Calculated properties

vdW-DF2 run on ReB4 (P63/mmc, No. 194) finished: lattice parameter a = 2.979 Å, lattice constant c = 10.923 Å; vs measured: a = 2.93, c = 10.815 Å (hexagonal, puckered boron layers linked by B2 dumbbells, 300 K, synchrotron powder XRD)
SCAN run on CsErZnTe3 (Cmcm, No. 63) finished: lattice parameter a = 4.369 Å, b-axis length = 17.057 Å, lattice constant c = 11.571 Å; vs measured: a = 4.36, b = 16.706, c = 11.534 Å (153 K, diffraction, on the paper's own axes)
PBE0 run on NaBO2 (R-3c, No. 167) finished: lattice parameter a = 11.883 Å, lattice constant c = 6.484 Å; vs measured: a = 11.925, c = 6.439 Å (X-ray diffraction)
LAK run on CsCl-type CsBr finished: lattice parameter a = 4.321 Å; vs measured: a = 4.287 Å (CsCl type, 288 K)
OFR2 run on Tl2CeP2S7 (P21/c, No. 14) finished: lattice parameter a = 9.505 Å, b-axis length = 6.710 Å, lattice constant c = 20.272 Å, angle β between lattice vectors a and c = 108.70 degrees
DFT (r2SCAN) run on o-SiP finished: lattice parameter a = 3.524 Å, b-axis length = 20.533 Å, lattice constant c = 14.488 Å; vs measured: a = 3.526, b = 20.563, c = 13.666 Å (single crystal, 293 K, single-crystal X-ray diffraction, on the paper's own axes)
hybrid DFT (HSE06) run on LaVI5O16 (P21/c, No. 14) finished: lattice parameter a = 7.564 Å, b-axis length = 18.159 Å, lattice constant c = 12.729 Å, angle β between lattice vectors a and c = 124.20 degrees
HSEsol run on hexagonal close-packed Os finished: lattice parameter a = 2.714 Å, lattice constant c = 4.264 Å; vs measured: a = 2.735, c = 4.318 Å (hcp)
r²SCAN0 run on mullite-type BiMn2O5 finished: lattice parameter a = 7.555 Å, b-axis length = 8.483 Å, lattice constant c = 5.714 Å; vs measured: a = 7.53, b = 8.528, c = 5.754 Å (orthorhombic Pbam, phase P1 (magnetic ground state), 10 K, synchrotron powder XRD, on the paper's own axes)
AM05 run on ScCu2 (I4/mmm, No. 139) finished: lattice parameter a = 3.250 Å, lattice constant c = 8.272 Å
r²SCAN0 run on GdAg2 (I4/mmm, No. 139) finished: lattice parameter a = 3.763 Å, lattice constant c = 9.283 Å; vs measured: a = 3.726 Å (C11 type)
BEEF-vdW run on NbAu2 (P6/mmm, No. 191) finished: lattice parameter a = 4.725 Å, lattice constant c = 2.779 Å; vs measured: a = 4.61, c = 2.72 Å (diffraction)